Benchmark for perfluoropentacene (C22F14) (P21/c)

### Volume
| source | value | notes |
|---|---|---|
| expt. | 11.07 Å³/atom | 173 K, diffraction |
| r²SCAN+D4 | 10.73 Å³/atom | calculated |
| r²SCAN+rVV10 | 10.43 Å³/atom | calculated |